DFT results

At the r²SCAN+rVV10 level, orthorhombic InS (space group Pnnm) (+1% biaxial strain parallel to (100)) shows an atomic volume of 23.7 Å³/atom. In experiments on unstrained InS (Pnnm), the volume is 23.29 Å³/atom (diffraction).
At the B3LYP level, monoclinic LuYO3 (space group P21/m) (lattice parameters set to LaYO3 values) shows a computed minimum direct band gap of 4.740 eV.
According to PBEsol+DMFT, rhombohedral Nb2IrCo3 (space group R-3m) (lattice parameters set to Zr2IrCo3 values) has a computed bandgap of 0.00 eV.
At the r²SCAN+D4 level, monoclinic Ag2CO3 shows an atomic volume of 12.2 Å³/atom. In the lab, Ag2CO3 (P21/m) shows a volume of 12.57 Å³/atom (diffraction).
According to r²SCAN, orthorhombic Nb5Pd (space group Cmmm) (+2% biaxial strain parallel to (010)) has a lowest zone-center optical phonon frequency (negative if imaginary) of 97.67 cm-1.
At the r²SCAN+D3(BJ) level, monoclinic PO2 (space group C2) shows an atomic volume of 15.8 Å³/atom.
According to HISS, trigonal NaInTiF6 (space group P312) has a bulk modulus B of 22 GPa.
According to DFT-LDA, monoclinic Al3BN2As2 (space group Cm) has a heat of formation of -0.71 eV per atom.
At the mBJ level, monoclinic Mg2Sn2P3As (space group C2) (+2.25% biaxial strain parallel to (001), zero out-of-plane strain) shows a computed bandgap of 1.66 eV.
According to PET-OMAD-S (machine-learned potential), tetragonal W5TaAl2 (space group P-4m2) has an atomic volume of 15.5 Å³/atom.
According to GGA-PBEsol, BeCd2S2Se (space group I-4m2) has a Debye characteristic temperature from elastic data of 260.1 K.
According to r²SCAN, triclinic Ba4Y3BiO10 (space group P1) has a heat of formation of -2.94 eV per atom.